Computed values

InAl4PSb4 (space group I-4), at 1 GPa; r²SCAN+rVV10; effective mass of electrons: 0.31 m0
Ti5Ge3C (space group P63/mcm); N12; N(E) within ~0.4 eV of EF: 0.615 states/eV per atom
CaCd2AsSb (space group P3m1); r²SCANh; V/N: 26.4 Å³ per atom
orthorhombic FeN2Zr4 (space group Cmcm), spins alternating (001) planes; DFT-PBEsol; magnetization M: 0.01 Bohr magnetons per atom
rhombohedral Cd2S3SeZn2 (space group R3m); PET-MAD-S 1.6+D3(BJ) (machine-learned potential); Voigt–Reuss–Hill shear modulus: 21.08 GPa; Hill Young's modulus EH: 57.02 GPa; elastic constant C11: 96.14 GPa; elastic constant C12: 47.68 GPa; elastic constant C13: 44.12 GPa; elastic constant C33: 116.5 GPa
tetragonal yttrium vanadate (space group I41/amd); DFT-r2SCAN; V/N: 13.3 Å³ per atom; vs experimental value: volume 13.28 Å³/atom (diffraction)
V3WTi2C6 (space group P-3m1), on the lattice of Ta3WTi2C6; MS1; N(E) within ~0.4 eV of EF: 0.497 states/eV per atom
rhombohedral Ga3O7V (space group R3m); PET-MAD-S 1.6 (machine-learned potential); lowest q = 0 optical phonon frequency ν_opt (minus sign if imaginary): 26.89 cm-1
rhombohedral PbSeSnTe (space group R3m); DFT (LDA) (remark: doubtful: the gap is so narrow that the bands may be crossed or inverted); theoretical Eg^dir: 0.104 eV
orthorhombic CuLa2NiSi4 (space group Amm2), +2.4% biaxial strain in the (001) plane; DFT-r2SCAN; N(E) within ~0.2 eV of EF: 0.287 states/eV per atom; E(ε) − E(0): 11.19 meV per atom; average in-plane stress (σxx + σyy)/2 (tensile > 0): 3.929 GPa
TiAu4 (space group I4/m), -2% biaxial strain in the (001) plane; PET-MAD-S 1.6 (machine-learned potential); E(ε) − E(0): 3.751 meV per atom; average in-plane stress (σxx + σyy)/2 (tensile > 0): -1.952 GPa
Ag2V2TiSe6 (space group P-31m); MACE-MPA-0 (machine-learned potential) (remark: without LO-TO splitting); highest Γ-point phonon frequency: 216 cm-1
tetragonal lithium orthoantimonate (space group I4/mmm); PET-OMat-S (machine-learned potential); elastic constant C44: 81.36 GPa; ν (Hill average): 0.175; vL (polycrystal): 6.689 km/s; transverse acoustic velocity vT in polycrystalline form: 4.197 km/s; Debye temperature derived from elastic moduli: 648.4 K
rhombohedral magnesium fluorotitanate (space group R-3); GW (G₀W₀@PBE); theoretical Eg^dir: 8.846 eV
rhombohedral HgMnTe2 (space group R-3m), spins up-up-down-down; DFT-HSE06; theoretical electronic band gap: 0.00 eV
monoclinic Ga4In2S5Se (space group Cm); HSE06+D3(BJ); theoretical electronic band gap: 1.98 eV
trigonal In2NP (space group P3m1), P3m1 order with 12% unlike pairs; DFT-PBEsol; ΔHf: 0.03 eV/atom
In3Al2P3As2 (space group R3m); PBEsol0; theoretical electronic band gap: 2.06 eV
KGaPbS4 (space group I-4); PBEsol+D3(BJ); elastic constant C33: 23.49 GPa; elastic constant C44: 7.24 GPa; ν (Hill average): 0.298; vL (polycrystal): 2.837 km/s; transverse acoustic velocity vT in polycrystalline form: 1.523 km/s; Debye temperature derived from elastic moduli: 169.0 K
orthorhombic Ru7Ti2 (space group Fmmm), +1% uniaxial strain along [001]; r²SCAN+SOC; N(E) within ~0.2 eV of EF: 1.205 states/eV per atom
rhombohedral CrTe6Ti3 (space group R-3); AM05 (remark: doubtful: it includes the strain energy of another functional's geometry); ΔHf: -0.56 eV/atom
orthorhombic BrH3Pb (space group Cmc21), at 5 GPa; HSE06+D3; theoretical Eg^dir: 3.951 eV; mh* (harmonic average over directions): 0.724 m0
hexagonal BaCu2Pt3 (space group P6/mmm); PBEsol+SOC; N(E) within ~0.2 eV of EF: 0.550 states/eV per atom
RuAgF6 (space group R-3), -1.2% uniaxial strain along [0001]; DFT-r2SCAN; V/N: 14.4 Å³ per atom
cubic Nb7Ni (space group Im-3m); DFT-HSE06; ν (Hill average): 0.371; vL (polycrystal): 5.424 km/s; transverse acoustic velocity vT in polycrystalline form: 2.456 km/s; Debye temperature derived from elastic moduli: 321.5 K
monoclinic Br4ClIZr2 (space group Cm), Cm order with 33% unlike pairs; r²SCAN+D3(BJ); ΔHf: -1.78 eV/atom
orthorhombic AlIn4P4Sb (space group Imm2), at 4 GPa; DFT-PBEsol; photon energy at which the absorption coefficient reaches 10 μm⁻¹: 2.103 eV; R(589 nm): 36.19 %; optical constant n at 589 nm: 3.960; k (193 nm): 2.467
orthorhombic CaGaLaSn (space group Amm2); DFT-PBEsol; bulk modulus K: 52 GPa
trigonal AgO6OsTa (space group P312), -1% biaxial strain in the (0001) plane; DFT-r2SCAN; magnetization M: 0.22 Bohr magnetons per atom
MgCd2HgS4 (space group I-42m), -0.8% uniaxial strain along [100]; DFT-HSE06; V/N: 24.8 Å³ per atom
Fe5PtNi2 (space group I4/mmm); RPA@PBEsol (remark: doubtful: it includes the strain energy of another functional's geometry); ΔHf: -0.12 eV/atom
orthorhombic As2Ga3InN2 (space group Cmm2); OFR2; N(E) within ~0.2 eV of EF: 0.144 states/eV per atom